compound & symmetry & system & method & result & experiment \\
\hline
WRh & #123 & - & DFT-PBE & θD from the mean sound velocity 421.7 K & - \\
Pd (palladium) & #227 & - & DFT-PBEsol & minimum optical phonon frequency ω_min at the Γ point (imaginary modes negative) -61.13 cm-1 & - \\
ReWSe4 & - & 2D sheet & DFT-PBE & average distance from each atom to its closest neighbor 2.533 angstrom; vertical distance between the top and bottom atoms 3.731 angstrom; a-axis lattice constant 3.266 angstrom; unit-cell parameter b 5.932 angstrom; ⟨d⟩ from the Re site to its 8 NNs 2.621 angstrom & - \\
MnCrGa2 & #225 & - & r2SCAN+rVV10 & net magnetic moment μ 1.16 μB per atom & - \\
HgS & P3121 & - & PET-OMAD-S (machine-learned potential) & average volume per atom 20.4 Å³ per atom & volume = 23.55 Å³/atom (diffraction) \\
Sr2TiNbSe6 & #164 & - & DFT-PBE & Fermi-level density of states 0.148 states/eV per atom; elastic constant C11 69.55 GPa; elastic constant C12 36.77 GPa; elastic constant C13 19.80 GPa; elastic constant C33 98.73 GPa; elastic constant C44 -17.30 GPa & - \\
FeCoB2 & #11 & +0.75% [010] uniaxial strain & PET-OMat-S (machine-learned potential) & average volume per atom 7.9 Å³ per atom & - \\
In2B2AsSb3 & #44 & at a pressure of 0.5 GPa & DFT-PBE & electronic density of states near the Fermi level (within about 0.2 eV) 0.438 states/eV per atom & - \\